Calculated properties

monoclinic LuInSi2O7 (No. 5); LDA; electron effective mass: 0.45 electron masses
rhombohedral cesium hexafluoroiodate(V) (No. 148), ε_biax = +1% in the (10-10) plane; PBEsol; lowest optical phonon at the zone centre (negative if imaginary): 25.49 cm⁻¹; mean electronic relative permittivity: 2.327; long-wavelength refractive index (mean over directions): 1.526
rhombohedral CaMnSi2O6 (No. 148), uniaxial strain ∥ [11-20]: -3%, transverse dimensions constant; r2SCAN (remark: doubtful: two programs disagree under PBEsol); energy relative to the unstrained cell: 7.173 meV/atom
rhombohedral LaPdAl4Ge2 (No. 166); SevenNet-l3i5 (machine-learned potential) (remark: without LO-TO splitting); highest zone-center phonon: 285 cm⁻¹
orthorhombic cadmium metaborate (No. 66), uniaxial strain ∥ [100]: +1.6%, transverse dimensions constant; HSE06+BSE; refractive index at 589 nm with excitons: 1.882
orthorhombic BaAu2P4 (No. 70), ε_biax = +2% in the (010) plane; HSE06; calculated band gap: 0.68 eV
cubic CaCu4In (No. 216), uniaxial strain ∥ [001]: +0.75%; r²SCAN+D3(BJ); density of states within about 0.2 eV of the Fermi level: 0.443 states/eV per atom
rhombohedral In2Al3As2Sb3 (No. 160); mBEEF; volume: 28.9 Å³ per atom
fluorite-type CoSi2 (Fm-3m), -2% uniaxial strain along [111]; r2SCAN; volume: 12.4 Å³ per atom; vs experiment: unstrained CoSi2 (Fm-3m): volume = 12.87 Å³/atom (diffraction)
tetragonal Ti3Te2 (No. 139); rVV10; bulk modulus: 50 GPa
hexagonal TaAl (No. 194); r2SCAN; resistivity from phonons at 300 K (in the basal plane): 11.10 μΩ cm; resistivity from phonons at 300 K (along c): 29.18 μΩ cm; electron-phonon coupling constant λ: 0.414; electrons' mean free path at 300 K: 10.07 nm; vs experiment: TaAl (phase not stated): resistivity = 27 μΩ cm
monoclinic PbZn3Se2Te2 (No. 8); HSE06; volume: 28.8 Å³ per atom
tetragonal Ba2V2Se2OF2 (No. 139); PBEsol (remark: not the ground state; doubtful: it relaxed to a cell whose proportions differ from the given one's by over 8%; without LO-TO splitting); highest zone-center phonon: 454 cm⁻¹
monoclinic YN2 (No. 15), in the LaN2 lattice; HISS+SOC; density of states within about 0.2 eV of the Fermi level: 0.214 states/eV per atom
cubic HfRh2Zn (No. 225); HSE06; formation energy: -1.06 eV per atom
rhombohedral CsAcTeSe (No. 160), uniaxial strain ∥ [11-20]: -1%; r2SCAN; lattice constant a: 4.736 Å; lattice constant c: 26.49 Å; density: 5.521 g/cm³; mean distance to the nearest neighbour: 3.344 Å; shortest distance from Te to its first shell of neighbours: 3.341 Å; longest distance from Te to its first shell of neighbours: 3.348 Å
Nb2Ta (C2/m); HSE06; lowest optical phonon at the zone centre (negative if imaginary): 136.8 cm⁻¹
monoclinic Cs2SiS3 (No. 12), uniaxial strain ∥ [010]: -2.25%; r²SCAN+D4; lowest optical phonon at the zone centre (negative if imaginary): 29.59 cm⁻¹; mean electronic relative permittivity: 3.348; long-wavelength refractive index (mean over directions): 1.830
CsAuZnSe2 (Cmme), +1.12% shear strain between [001] and [100]; r2SCAN; energy relative to the unstrained cell: 0.157 meV/atom; shear stress: 0.155 GPa
cubic Nb4Rh4BiSb3 (No. 215); HSE06; volume: 19.8 Å³ per atom
rhombohedral Na2SrGeBr6 (No. 146), in the Na2SrSnBr6 lattice; HSE06 (remark: without LO-TO splitting); highest zone-center phonon: 160 cm⁻¹
triclinic sulfur dioxide (No. 1), at 2 gigapascals; LDA (remark: without LO-TO splitting); highest zone-center phonon: 1191 cm⁻¹; vs experiment: SO2 (Aea2) at ambient pressure: highest zone-centre phonon = 1322 cm⁻¹ (infrared absorption)
Mg2Cd3S5 (Imm2), -1% biaxial strain in the (100) plane; r2SCAN; volume: 24.0 Å³ per atom
monoclinic Au3NbSeS2Te (No. 8); revTPSS; electron effective mass: 0.27 electron masses